DFT results

* monoclinic ordered Cd0.25Zn0.75O (space group Cm): HSE06@PBE computed Eg^dir 1.948 eV; vs experimental value: Cd0.25Zn0.75O (alloy, P63mc): band gap 2.46 eV (film, near-band-edge luminescence)
* TlRbSn2O3 (space group R-3m): MACE-MPA-0 (machine-learned potential) elastic stiffness constant C44 4.24 GPa, ν_VRH 0.229
* trigonal Co6CAs2 (space group P-31m), under 10 GPa: PBEsol magnetization M 0.39 μ_B/atom
* monoclinic Li4NiPtSe4 (space group Cm): GW (G0W0@r2SCAN) computed Eg^dir 1.574 eV